CuO (copper(II) oxide) [#131], -2.4% [001] uniaxial strain; PET-MAD-S 1.6 (machine-learned potential); ΔE vs. the undeformed cell 5.208 meV/atom; uniaxial stress σ (positive in tension) -6.353 GPa
TlLiNa2I4 [#65], +1% (010) biaxial strain; DFT-PBEsol; static k value 14
Ga2Ag3Ca [#65], -2% (001) biaxial strain; DFT-PBEsol (remark: without LO-TO splitting); ω_max(Γ) 253 cm^-1
Y2CdSiO6 [#148]; evGW0@PBEsol; computed lowest direct bandgap 5.832 eV
ordered Mg0.25Cd0.75Se0.25Te0.75 [#156], -1.5% [11-20] uniaxial strain; DFT-r2SCAN; average volume per atom 33 Å³ per atom
AlGaNbTi [#47]; rMS-RPBEl; density of states N(E) averaged over approximately EF ± 0.2 eV 0.554 states/eV per atom; average vF 4.834 10⁵ m/s
ordered Mg0.5Zn0.5S0.75Te0.25 [#38], under 4 GPa pressure; TASK; computed electronic band gap 2.6 eV
ordered Cd0.75Zn0.25Se0.75Te0.25 [#8], +1.5% [100] uniaxial strain; MGGAC; computed lowest direct bandgap 1.592 eV
Al3Co4Fe [#123]; DFT-r2SCAN (remark: without LO-TO splitting); ω_max(Γ) 414 cm^-1
Ir6NbTi [#123]; DFT-r2SCAN; 300 K lattice-scattering resistivity in the basal plane 10.05 micro-ohm cm; ρph(300 K) along c 11.57 micro-ohm cm; electron-phonon mass enhancement parameter λ 0.282; mean free path of electrons at 300 K 11.73 nm
Cs2KRbPt2C4 [Cm]; DFT-r2SCAN (remark: without LO-TO splitting); ω_max(Γ) 1841 cm^-1
AuIn2LaO6 [#2]; DFT-PBEsol; VRH shear modulus G 49.21 GPa; E_Hill 130.5 GPa; Poisson's ratio (Voigt–Reuss–Hill average) 0.326; longitudinal sound velocity vl (polycrystalline) 4.875 km/s; transverse elastic wave velocity in the polycrystal 2.477 km/s
ZrNI (zirconium nitride iodide) [#129]; r2SCAN+rVV10; average volume per atom 22 Å³ per atom
GaN4 [#2]; DFT-r2SCAN (remark: doubtful: two programs disagree under PBEsol); average volume per atom 13 Å³ per atom
antimonselite (antimony(III) selenide), -3% (010) biaxial strain; r2SCAN+D3(BJ) (remark: doubtful); ΔE vs. the undeformed cell 7.585 meV/atom
InHgPSe [#160]; DFT-HSE06; computed lowest direct bandgap 0.592 eV; orientationally averaged effective hole mass (harmonic average) 0.135 mₑ
SiC2N4 [#224]; MS0; computed lowest direct bandgap 4.741 eV
Fe7MnN2 [#139]; DFT-PBEsol (remark: doubtful: the cell and its end members may not have kept one structure); energy of mixing ΔE_mix (reference states: Mn4N and Fe4N, both in space group Pm-3m) -0.278 meV/atom
NiPd2Hf [#139]; HISS; density of states N(E) averaged over approximately EF ± 0.2 eV 0.298 states/eV per atom; average vF 6.561 10⁵ m/s
PdAuSb [#198]; DFT-r2SCAN; lowest Γ-point phonon frequency excluding acoustic modes (imaginary reported as negative) 18.02 cm^-1
Pb2VI6 [#12]; rVV10; orientationally averaged effective hole mass (harmonic average) 1.285 mₑ; VRH shear modulus G 6.88 GPa; E_Hill 18.26 GPa; highest spin moment of any atom 2.762 μB; Poisson's ratio (Voigt–Reuss–Hill average) 0.327
Co2Al3 [P-3m1]; PBEsol+DMFT; largest long-lived d-shell local moment in the paramagnetic state 0.182 μB; largest instantaneous d-shell magnetic moment 1.335 μB; quasiparticle mass renormalization 1.338
fluorite-type nickel disilicide, +1% [110] uniaxial strain; DFT-r2SCAN; average volume per atom 13 Å³ per atom; vs lab value: unstrained NiSi2 (Fm-3m): volume = 13.17 Å³/atom (diffraction)
PdGeTe [#216]; DFT-PBEsol; formation enthalpy -0.3 eV atom⁻¹